Calculated properties

rhombohedral Os3Te8 [No. 148] by r2SCAN -> volume per atom 25.0 A^3/atom
orthorhombic MgCd2MnTe4 [No. 25] by r2SCAN -> volume per atom 34.0 A^3/atom
orthorhombic ordered Ba0.125Ca0.875Sn2O5 [No. 42] by HSE06 -> volume per atom 14.4 A^3/atom
triclinic Sn8IrW7O32 [No. 1] by r2SCAN -> volume per atom 13.5 A^3/atom
rhombohedral CuSbS3 [No. 148] by r2SCAN+rVV10 -> volume per atom 20.7 A^3/atom
Ga2Se5 [C2/c], no spin by r2SCAN+rVV10 -> volume per atom 25.1 A^3/atom
cubic thallium fluoride [No. 221] by r2SCAN+rVV10 -> volume per atom 18.4 A^3/atom [measured: TlF (Pma2): volume = 21.63 Å³/atom (diffraction)]
trigonal ErAl2Si2 [No. 164] by r2SCAN -> volume per atom 19.6 A^3/atom